Computed values

compound; space group; expt.; functional; result
AsCdK; P6_3/mmc; -; DFT-r2SCAN; heat of formation -0.54 eV/atom
Cs2CaYBr6; R3m; -; r²SCAN+rVV10; magnetic moment per atom 0.00 Bohr magnetons per atom
MnCo2Zn; Fm-3m; -; DFT-r2SCAN; heat of formation 0.01 eV/atom
Cl2Hg3S; P-1; -; r²SCAN+rVV10; heat of formation -0.55 eV/atom
NaO3Os; P2_1/m; -; DFT-PBEsol; heat of formation -1.35 eV/atom
FeMg2O4; I4_1/amd; -; r²SCAN+U; magnetic moment per atom 0.57 Bohr magnetons per atom
AuAlO2; I41/a; -; DFT-HSE06; computed min. direct gap 1.28 eV
Ba2O6SrW; P2_1/c; -; DFT-PBEsol; mean atomic volume 15.5 A^3/atom
ClEuI; P4/nmm; -; r²SCAN+rVV10; mean atomic volume 30.1 A^3/atom
Na6MnCl8; Fm-3m; -; r²SCAN+U; heat of formation -2.00 eV/atom
ZnMnS2; I-42d; -; DFT-PBE; "maximum magnetic moment on an individual atom 3.90 μ_B; volume magnetization μ0M 0.00 T; energy of the lowest non-ferromagnetic order relative to the ferromagnetic state -190 meV per magnetic atom"
CdF4V; P2_1/c; -; DFT-r2SCAN; mean atomic volume 12.5 A^3/atom
Rb3Gd2O5; P2/m; -; DFT-r2SCAN; heat of formation -2.49 eV/atom
Mn4SSi3; R3; -; DFT-PBE; computed band gap Eg 0.00 eV
Ba2TaO3N; Cmc21; -; DFT-r2SCAN; "density ρ 7.53 g cm⁻³; energy relative to competing phases -62 meV/atom; E_coh per atom 6.37 eV/atom"
H5LiO6Te; P1; -; DFT-PBE; mean atomic volume 9.5 A^3/atom
Ga2Li3Ni; I4_1/amd; -; DFT-r2SCAN; magnetic moment per atom 0.00 Bohr magnetons per atom
MoReV2; Fm-3m; -; DFT-r2SCAN; computed band gap Eg 0.00 eV
Ag4O4Si; P4_2/n; volume = 14.75 Å³/atom (diffraction); DFT-r2SCAN; mean atomic volume 14.5 A^3/atom
F7Fe2K; Cmc2_1; -; r²SCAN+U; magnetic moment per atom 0.00 Bohr magnetons per atom
Li6Mn3O2F8; P-4m2; -; r²SCAN+U; "density ρ 3.40 g cm⁻³; energy relative to competing phases 69 meV/atom"
AuLiNa2O2; Fmmm; -; DFT-r2SCAN; electronic part of the relative permittivity at the r²SCAN level 3.45
MgO3Pb; R3c; -; PBEsol, at 300 K with vibrations; PBEsol volume at room temperature including vibrational effects 12.28 A^3/atom
Be2H6LiRb; C2; -; DFT-r2SCAN; "density ρ 1.62 g cm⁻³; E_coh per atom 2.68 eV/atom"
AsLaTe; P4/nmm; AsLaTe (Pnma): volume = 28.05 Å³/atom (153 K, diffraction); DFT-PBE; mean atomic volume 28.6 A^3/atom
CdI2-type VI2; P-3m1; -; r²SCAN+rVV10; exfoliation energy normalised by in-plane area 13.6 meV/Å^2
BaPo4SnTl4; R-3m; -; DFT-HSE06; computed min. direct gap 0.82 eV
CI4; I-42m; -; r²SCAN+D4; mean atomic volume 38.0 A^3/atom
CaSnO3; Cmcm; CaSnO3 (perovskite type, Pnma): density = 5.572 g/cm³ (X-ray cell volume); DFT-r2SCAN; "density ρ 5.64 g cm⁻³; energy relative to competing phases 33 meV/atom; E_coh per atom 5.24 eV/atom"
Li3Si; R-3m; -; DFT-PBE; heat of formation -0.20 eV/atom
AlNbO4; Cmc2_1; -; DFT-r2SCAN; mean atomic volume 11.8 A^3/atom
F6SbTl; R-3; -; DFT-r2SCAN; computed band gap Eg 4.97 eV